Simulation summary

Crystal, Space group, Case, Functional, Remark, Cell volume per atom [Å³/atom], experiment
Zr3NiGe2Si2, Pmm2, -, PBEsol, -, 17, -
In5C3N, P6_3mc, -, PBEsol, -, 17, -
WMoAuAl5, Pmm2, -, PET-MAD-S 1.6 (machine-learned potential), -, 15, -
CoNi, Pnma, -, PET-OMat-S (machine-learned potential), -, 11, -
Ba2OTe, P4/nmm, -, r2SCAN, -, 32, "volume = 31.49 Å³/atom (200 K, diffraction)"
Sc6CoNi, Pmmm, -, PET-OMat-S (machine-learned potential), -, 20, -
CdHg3Zn4Te8, P3m1, -, PBEsol, -, 31, -
Cu2FeAlO4, P-3m1, -, rigid-ion Morse (force field), -, 10, -
Cu7In, Fm-3m, -, PBEsol, -, 13, -
MnFe4Ni3, Pmm2, -, HSEsol, doubtful: the cell isn't fully relaxed, 12, -
Sr2Ca2Bi2Se, I4/mmm, at 4 GPa, r2SCAN, -, 33, -
Na2TlPS4, I-42m, -, LDA, -, 23, -
IrCoPb2, P4/mmm, -, PBEsol, -, 18, -
C5H10N2Te2, C2/c, at 2 GPa, PET-OMat-S+D3(BJ) (machine-learned potential), -, 9, -
Pd2AuAgSn4, P-3m1, -, r2SCAN, -, 21, -
CuIr7, Fm-3m, -1% biaxial strain in the (001) plane, CHGNet 0.3.0 (machine-learned potential), -, 14, -